Computed values

compound, space group, case, functional, remark, result, observed
GeZr2S3Se3, "P3m1, no. 156", (10-10)-plane biaxial strain: +0.75%, HSE, -, calculated smallest direct gap 1.448 eV, -
MgKBN2, "I-4m2, no. 119", -, LDA, -, calculated smallest direct gap 1.316 eV, -
strontium metatantalate (SrTa2O6), "C2/m, no. 12", -, HSE, -, calculated smallest direct gap 5.833 eV, "SrTa2O6 (orthorhombic, Pnma): band gap = 4.4 eV"
Ga5In3P2As6, "R3m, no. 160", (0001)-plane biaxial strain: +0.8%, HSE, -, calculated smallest direct gap 0.619 eV; ΔE vs. the undeformed cell 1.433 meV/atom; mean in-plane normal stress in the tension-positive convention 1.163 GPa, -
InScSb2S6, "R3m, no. 160", (0001)-plane biaxial strain: -1.5%, HSE, -, calculated smallest direct gap 1.268 eV, -
InHg2KSe4, "I222, no. 23", -, ωB97X, -, calculated smallest direct gap 6.327 eV, -
ordered In0.375Ga0.625P, "R3m, no. 160", -, HSE, -, calculated smallest direct gap 1.694 eV, -
MgLiKSe2, "I-4m2, no. 119", -, r²SCAN, -, calculated smallest direct gap 3.339 eV, -
Cu2SrBaS2F2, "P4mm, no. 99", under +1.2% shear between [110] and [001], PBEsol+U, -, calculated smallest direct gap 2.140 eV, -
ZrSi4C5, "I-4, no. 82", -, HSEsol, -, calculated smallest direct gap 2.721 eV; directionally averaged hole effective mass (harmonic mean) 1.221 m₀, -
CdAg2SiSSe3, "Cm, no. 8", (001)-plane biaxial strain: +1%, HSE, -, calculated smallest direct gap 1.545 eV; ΔE vs. the undeformed cell 0.882 meV/atom; mean in-plane normal stress in the tension-positive convention 0.556 GPa, -
AuLaO2, "R-3m, no. 166", pressure: 12 GPa, HSE, -, calculated smallest direct gap 3.647 eV, -
ScInGa2N4, P2/m, +3% uniaxial strain along [001], rev-vdW-DF2, -, calculated smallest direct gap 0.759 eV, -
V2LuLaO8, "I-4m2, no. 119", (001)-plane biaxial strain: -0.5%, r2SCAN+rVV10, -, calculated smallest direct gap 3.369 eV, -
3R-molybdenum(IV) selenide, -, uniaxial [0001] strain of -0.8%, optB88-vdW, -, calculated smallest direct gap 1.449 eV, "unstrained MoSe2 (2H, P63/mmc): smallest direct gap = 1.69 eV (single crystal, 77 K, A exciton series limit, E perpendicular to c, exciton absorption series)"
CdB2GeO6, "R-3, no. 148", -, GW (G0W0 from r2SCAN), -, calculated smallest direct gap 6.332 eV, -
ZnSrSi2N4, "I-4, no. 82", lattice parameters set to CaZnSi2N4 values, evGW@r2SCAN, -, calculated smallest direct gap 4.229 eV, -
AlGaB2Sb4, "Pmm2, no. 25", -, r²SCAN, doubtful: the gap is so narrow that the bands may be crossed or inverted, calculated smallest direct gap 0.114 eV, -
AlGeP, "P3m1, no. 156", -, PBEsol0, -, calculated smallest direct gap 2.458 eV, -
ordered InP0.5As0.5, "P3m1, no. 156", (0001)-plane biaxial strain: +1.2%, HSE, -, calculated smallest direct gap 0.550 eV, -
Cs2AgBiCl6 double perovskite, Fm-3m, -0.8% biaxial strain in the (001) plane, GGA-PBEsol, -, calculated smallest direct gap 2.624 eV, -
delafossite copper(I) gallium oxide, "R-3m, no. 166", -, r2SCAN+D3(BJ)-ATM, -, calculated smallest direct gap 2.227 eV, "CuGaO2 (Pna21): band gap = 1.47 eV (powder, diffuse reflectance absorption edge)"
PtTiHfS6, "P3m1, no. 156", -, GW (G0W0 from PBEsol), -, calculated smallest direct gap 1.552 eV, -
RbScGeCl6, P312, -, DSH, -, calculated smallest direct gap 6.337 eV, -